Computed values

Within r2SCAN+rVV10, a Zr$_{\mathrm{Mo}}$ center (site 2 of 2) in α-NiMoO$_{4}$ (1 of 4 replaced) is found to have an energy of substitution of -0.8 eV.
Within r²SCAN, a neutral Zn$_{\mathrm{i}}$ center in Zn$_{3}$SbI$_{3}$ (Pm) (28-atom cell, μ$_{i}$ = μ$_{i}$(pure element)) is found to have a formation energy E$_{f}$ of 1.7 eV.
Within PBEsol, a (100)-oriented film of InSnBi (thickness ≈ 9 Å, Au substituted for the outermost In) is found to have a WF of 4.3 eV.
Within HSE12, the (111) face of Mg$_{2}$RuH$_{6}$ (Fm$\bar{3}$m) (15.2-Å-thick slab) (remark: doubtful: it includes the strain energy of another functional's geometry) is found to have a surface energy per unit area of 0.5 J m-2.
A15 Nb$_{3}$Al (Pm$\bar{3}$n) was studied in PBEsol, where its volume equals 17 Å^3/atom.
Within HSE06, the (010) face of ZnInNO (Pmc2$_{1}$) (17.4-Å-thick slab) is found to have an ionization energy of 6.0 eV.
Within r²SCAN, PuRu (Pm-3m) (remark: doubtful) is found to have a volume of 20 Å^3/atom. Experimentally, it has a volume of 19.03 Å³/atom (diffraction).
Within SevenNet-0 (machine-learned potential), CaHfN$_{2}$ (R$\bar{3}$m) is found to have an incompressibility of 137 GPa.
Ru2Al3 (I4/mmm) was studied in revTPSS, where its N(E) within ~0.4 eV of E$_{F}$ equals 0.325 states/eV per atom.
Cd$_{4}$S$_{3}$Se (Cm) was studied in r²SCAN, where its heat of formation equals -0.8 eV atom⁻¹.
CaPtAl (P$\bar{6}$2m) was studied in r²SCAN, where its N(E) within ~0.2 eV of E$_{F}$ equals 0.409 states/eV per atom.
The (110) face of MgPt$_{5}$Zn$_{4}$ (P4/mmm) (8.1-Å-thick slab) was studied in PBEsol, where its surface energy per unit area equals 1.8 J m-2.